Computed values

Calculations on the (010) facet of HgZn2SSe2 (Cm, No. 8) (8.0 Å thick film) with HISS yield an ionization energy of 6.59 eV. With DFT-r2SCAN, we obtain for K2Au2ZrTe4 (C222, No. 21) a bulk modulus of 25 GPa. Calculations on the (110) surface of MgRuCoSi (F-43m) (10.3 Å film) with BEEF-vdW (remark: doubtful: it includes the strain energy of another functional's geometry) yield a surface energy of 1.74 J/m2. Calculations on Mn4CoPt3 (Pmmm, No. 47) with vdW-DF2 yield a net magnetic moment of 2.17 μB/atom. With DFT-r2SCAN, we obtain for V substituting for Bi in Bi2Si3O9 (P63/m) (1 in 4) a substitution energy of -1.09 eV. With r2SCAN+D3(BJ), we obtain for cadmium incorporated on the indium sublattice (6-fold site) in Ba2In2O5 (Pmm2, No. 25) (doped with 25% cadmium) (remark: doubtful) a theoretical widest gap near the Fermi level of 0.557 eV. Measurements on Ba2In2O5 (Ima2) find an optical gap of 2.94 eV (at an unstated temperature, by diffuse reflectance spectroscopy, on a polycrystal). Calculations on the (100) facet of La3SnSb2 (Immm, No. 71) (9.0 Å thick film) with r2SCAN+SOC yield a work function of 3.67 eV. With DFT-HSE06, we obtain for a neutral aluminum-site vacancy in LuAlSi (Cmcm, No. 63) (cell size N_atoms = 36) a density of states within about 0.4 eV of the Fermi level of 0.268 states/eV per atom. Calculations on NaZn2AlSeS3 (Cm, No. 8) with DFT (LDA) (remark: doubtful) yield a hole mass (harmonic mean over directions) of 0.491 m_e. Calculations on Co4P4TeSe3 (Pc, No. 7) with DFT-PBEsol yield a longitudinal speed of sound in a polycrystal of 6.540 km/s, a transverse speed of sound in a polycrystal of 3.966 km/s and an elastic Debye temperature of 531.5 K. Calculations on BaSr2Cu3As3 (R32) with PET-MAD-S 1.6 (machine-learned potential) yield a transverse speed of sound in a polycrystal of 2.518 km/s and an elastic Debye temperature of 290.3 K. With PET-OMat-S+D3(BJ) (machine-learned potential), we obtain for a nanosheet of PbZnSeTe (P3m1, No. 156) (layer count 1) a formation energy of -0.16 eV/atom.